Na2TaNbO6 (space group P4/mmm) | RPBE (remark: doubtful) | electron effective mass m* 0.42 m0
KIn2CSb (space group P4mm) | DFT-PBE | V/N 29.3 Å³ per atom
AsGaAlP3 (space group P3m1), using the InGaAlP3 cell parameters | DFT-PBE | density of states within about 0.2 eV of the Fermi energy 0.198 states/eV per atom
ZrTiSnSe6, sheet, under an in-plane biaxial strain of -1.2% | hybrid DFT (HSE06) | ionization potential (IP) 6.07 eV
LuNbO4 (space group Pmc21) | HSE06@PBE | theoretical band gap Eg 5.11 eV
CsCl-type AgSc | PET-OMat-S (machine-learned potential) | modulus of rigidity (Hill average) 23.00 GPa | Young's modulus E in the Hill approximation 62.74 GPa | C11 89.69 GPa | C12 70.57 GPa | C44 40.80 GPa | Poisson's ratio (Hill) 0.364
wurtzite AlAs, +3% equibiaxial strain in (0001) | DFT (LDA) | theoretical band gap Eg 1.07 eV; vs observed: unstrained AlAs (F-43m): band gap = 2.16 eV (approximate)
ordered Cd0.5Zn0.5F2 (space group Cmmm), at p = 6 GPa | DFT-PBEsol (remark: without LO-TO splitting) | highest Γ-point phonon frequency 531 cm-1
Hf2Cr3N5 (space group I4/mmm) | DFT-PBEsol (remark: not the ground state) | magnetic moment per atom 0.75 μB per atom
cryolite-type Na3LuF6 | hybrid DFT (HSE06) | theoretical band gap Eg 8.58 eV
SnGe2SiO8 (space group Pmmm), +1.5% equibiaxial strain in (001) | DFT-PBE | d_max from O to its first coordination shell 2.017 Å | strain perpendicular to the (001) plane -0.337 %
AgAuIn2O4 (space group P-6m2) | MACE-MPA-0 (machine-learned potential) | heat of formation -1.15 eV per atom
SeF4 (space group P212121) | hybrid DFT (HSE06) | theoretical band gap Eg 5.51 eV
wurtzite BP (space group P63mc), at 10 GPa | DFT (LDA) | theoretical smallest direct gap 2.747 eV; vs observed: BP (F-43m): smallest direct gap = 4.25 eV (film, photo- and electroreflectance)
Mg2Zn2SSe3 (space group P3m1), (0001)-plane biaxial strain: +1%, cell clamped out of plane | DFT-PBEsol | total (electronic + ionic) dielectric constant 8.8
In3GaN4 (space group Pm), -1.5% biaxial strain in the (001) plane | GFN1-xTB (tight binding) | V/N 15.8 Å³ per atom